With SOGGA, we obtain for orthorhombic ordered Hg0.2Zn0.8S0.2Te0.8(100) surface [#44] (film thickness 8.5 Å) (remark: doubtful: it includes the strain energy of another functional's geometry) a specific surface energy of 0.31 J m⁻².
Calculations on ZrGeO4 [I41/a] with PBE0 yield a theoretical largest energy gap near the Fermi level of 6.609 eV and a theoretical HOMO-LUMO gap of 6.609 eV.
Calculations on hexagonal La6InSn2 [#189] with DFT (PBEsol) yield a cell volume per atom of 32.0 Å3/atom.
Calculations on tantalum on the niobium site (Ta_{Nb}) (next to 4 Nb and 12 V) in trigonal Nb3V8Mo [#156] (site fraction 1/9) with r2SCAN meta-GGA yield an a of 5.049 Å, a length of lattice vector c of 8.059 Å, a ⟨d⟩ from the doped site to its 16 NNs of 2.974 Å and a change in cell volume per atom of -0.088 %.
Calculations on a neutral niobium vacancy (VNb) (site 4 of 4) in triclinic TiNb4TaC6 [#1] (36-atom supercell, referenced to the pure elements) with BEEF-vdW (remark: doubtful: it includes the strain energy of another functional's geometry) yield an energy of formation of 4.76 eV.
Calculations on monoclinic Sc5SnTe5(100) surface [#12] (film thickness 12.2 Å) with r2SCAN+SOC yield a work function Φ of 3.88 eV.
Calculations on monoclinic Tl2CS3 [#15] with DFT (PBEsol) yield a formation energy from the elements of -0.06 eV per atom. When Tl2CS3 (phase not stated) is measured, the formation enthalpy is -87.9 kJ/mol, or -0.152 eV/atom (298 K).
Calculations on tetragonal In2GaPSb2(100) surface [#119] (film thickness 6.6 Å) with r2SCAN+SOC (remark: doubtful: it includes the strain energy of another functional's geometry) yield a specific surface energy of 0.56 J m⁻².
Calculations on monoclinic HgGeSe(010) surface [#11] (film thickness 5.9 Å) with HSE06 hybrid DFT (remark: doubtful: it includes the strain energy of another functional's geometry) yield a specific surface energy of 0.16 J m⁻².
Calculations on the (010) surface of CoAsS [Pmn21] (4.5 Å film) with HSE06 hybrid DFT yield a theoretical electronic band gap of 0.00 eV. When bulk CoAsS (cobaltite, Pca21) is measured, the band gap is 0.5 eV.
Calculations on monoclinic ordered ScIn0.5Ga2Al0.5As4 [#6] with DFT (PBEsol) yield a conduction-band effective mass of 0.07 m₀.
Calculations on a neutral indium vacancy (VIn) (site 4 of 4) in rhombohedral ordered In0.5Al0.5P0.125As0.875 [#160] (48-atom supercell, referenced to the pure elements) with BEEF-vdW (remark: doubtful: it includes the strain energy of another functional's geometry) yield an energy of formation of 2.16 eV.
Calculations on a neutral platinum vacancy (VPt) (site 1 of 5) in tetragonal ScPt12Sn3 [#123] (32-atom supercell, referenced to the pure elements) with DFT (PBEsol) yield an energy of formation of 2.37 eV.
With HSE06 hybrid DFT, we obtain for monoclinic Ga3BNAs3(010) surface [#8] (film thickness 3.7 Å) a theoretical electronic band gap of 2.55 eV.
Calculations on a neutral vanadium vacancy (Vac_{V}) in tetragonal TaV2W3 [#123] (cell size N_atoms = 24) with r2SCAN meta-GGA yield a mean outward NN displacement Δr around the defect of -0.043 Å and a maximum displacement of a host atom from its unrelaxed position of 0.052 Å.
With r2SCAN+SOC, we obtain for phosphorus on the boron site (PB) in tetragonal Sc2TiRh5B2 [#127] (site fraction 1/8) an electronic density of states near the Fermi level (within about 0.4 eV) of 0.297 states/eV per atom.
With r2SCAN meta-GGA, we obtain for a (110) surface slab of NbWMo (approximately 8 Å in thickness, {10-10}-oriented in the parent hexagonal frame, tantalum in place of the outermost tungsten) a work function Φ of 3.78 eV.
With DFT-LDA, we obtain for iron on the magnesium site (FeMg) in tetragonal MgC2 [#136] (site fraction 1/16) a total magnetic moment per cell of 2 Bohr magnetons and a maximum local spin moment of 1.984 Bohr magnetons.
Calculations on rhenium on the platinum site (RePt) in L12 Pt3Ag [#221] (site fraction 1/24) with r2SCAN meta-GGA (remark: doubtful) yield a substitutional energy of 0.71 eV.
Calculations on trigonal HfTi2SiC4 [#156] with r2SCAN+rVV10 yield a conduction-band effective mass of 0.66 m₀.
Calculations on tetragonal Fe2Al3(001) surface [#139] (film thickness 14.2 Å) with DFT-LDA yield a work function Φ of 3.39 eV.
Calculations on tungsten on the gallium site (WGa) in rock-salt GaN (site fraction 1/16) with TM (remark: doubtful: it includes the strain energy of another functional's geometry) yield a substitutional energy of 2.41 eV.
With DFT-LDA, we obtain for a neutral bismuth vacancy (VBi) in orthorhombic BiSbTe [#62] (24-atom supercell, referenced to the pure elements) (remark: doubtful: it includes the strain energy of another functional's geometry) an energy of formation of 1.45 eV.
With DFT (PBEsol), we obtain for orthorhombic Hf3N4 [#62] a cell volume per atom of 11.9 Å3/atom. Experiment gives Hf3N4 (I-43d) a volume of 10.75 Å³/atom (diffraction).